Calculated properties

Li2CoP4O12 (P2/c, monoclinic), element: Li / HSE06 / average binding energy per Li atom 5.14 eV / mean deinsertion voltage from the starting composition to the Li-free host 5.14 V / volume change upon lithium uptake relative to the lithium-free structure 4.1 % / energy of the fully Li-extracted structure relative to competing phases 88 meV atom⁻¹ / calculated electronic band gap of the fully Li-deintercalated structure 3.07 eV
VO2(M2) (C2/m) / r2SCAN+U / calculated density 4.65 g/cm³; vs measured: density = 4.05 g/cm³ (VO2(B))
BaLa2MnO6 (P21) / r2SCAN+U / calculated density 6.49 g/cm³ / energy relative to competing phases 73 meV atom⁻¹
BiPa2S6 (100) surface (P-1, triclinic) / r2SCAN+rVV10 / surface energy 0.59 J m⁻²
MoCo3Ni3 (R3) / r2SCAN / ΔEf 0.06 eV/atom
V4MnFe2 (C2/m, monoclinic) / r2SCAN / calculated density 6.86 g/cm³ / energy relative to competing phases 83 meV atom⁻¹ / energy of cohesion 4.52 eV/atom / density of states at the Fermi level 0.72 per eV per atom
FeRhIn6 (Pmn21, orthorhombic) / r2SCAN / calculated band gap 0.00 eV
CuNi2PtO5 (C2/m, monoclinic) / r2SCAN+U / calculated density 8.00 g/cm³ / energy relative to competing phases 33 meV atom⁻¹ / density of states at the Fermi level 0.20 per eV per atom
Mg3NF3 (Pm-3m) / r2SCAN / ΔEf -2.81 eV/atom
HgW6O18 (Pmc21, orthorhombic) / HSE06 / atomic volume 14.5 A^3/atom
Ta3Sb4 (C2/m, monoclinic) / r2SCAN+rVV10 / ΔEf -0.13 eV/atom
NbMnSi (F-43m) / r2SCAN / atomic volume 16.2 A^3/atom; vs measured: NbMnSi (P-62m): volume = 14.07 Å³/atom (diffraction)
Ta2MnCoRu4 (P4/mmm, tetragonal) / r2SCAN / atomic volume 14.5 A^3/atom
Pd2S (Imma, orthorhombic) / r2SCAN+rVV10 / ΔEf -0.27 eV/atom
NaMgHf3N5 (Cm, monoclinic) / r2SCAN / G-modulus 145 GPa / E-modulus 347 GPa
AlMo3O6 (R-3, rhombohedral) / r2SCAN+U / net spin moment 0.00 Bohr magnetons per atom